First-principles data

Compound	Symmetry	Functional	Remark	Result	experiment
tetragonal YAu$_{2}$ZnAl	No. 119	r²SCAN	-	electrons per atom (filled shells, Al 3p) 2.7; band centre from the Fermi level (filled shells, Al 3p) -3.64 eV	-
Mg2Pd2In	P4/mbm	r²SCAN	metallic, and in good metals electrons carry most of the heat	bulk over shear modulus 3.18; longitudinal sound speed 4.19 km/s; transverse sound speed 1.97 km/s; mean sound speed 2.22 km/s; Debye temperature 253 K; minimum lattice thermal conductivity 0.66 W/(m K)	-
orthorhombic V$_{2}$Pd$_{8}$Si	No. 71	r²SCAN	-	nearest neighbours (Pd–Si) 2.31 Å; nearest neighbours (Pd–Pd) 2.66 Å; nearest neighbours (V–Pd) 2.68 Å	-
triclinic C$_{5}$H$_{6}$N$_{10}$O	No. 2	r²SCAN+rVV10	-	volume 9.1 Å³ per atom	volume 9.53 Å³/atom (170 K, diffraction)
trigonal ScHf$_{2}$N$_{3}$	No. 164	r²SCAN	-	states at the Fermi level per eV per atom of its element (Sc 3d) 0.35; states at the Fermi level per eV per atom of its element (Hf 5d) 0.41; states at the Fermi level per eV per atom of its element (N 2p) 0.080	-
MnRhPt2	P4/mmm	r²SCAN	-	interband ε2 (0.5 eV) 150; interband ε2 (0.75 eV) 80; interband ε2 (1 eV) 56; interband ε2 (1.25 eV) 39; interband ε2 (1.5 eV) 30; interband ε2 (2 eV) 25	-
MnAl2Te4	P-42m	r²SCAN+rVV10	-	electrons per atom (filled shells, Mn 3d) 5.4; band centre from the valence band top (filled shells, Mn 3d) -3.23 eV; electrons per atom (filled shells, Al 3p) 1.8; electrons per atom (filled shells, Te 5s) 1.7; band centre from the valence band top (filled shells, Te 5s) -11.12 eV; electrons per atom (filled shells, Te 5p) 4.5	-
monoclinic La$_{2}$Cu$_{2}$Al$_{3}$	No. 12	r²SCAN	-	nearest neighbours (Cu–Al) 2.45 Å; nearest neighbours (La–Cu) 3.11 Å	-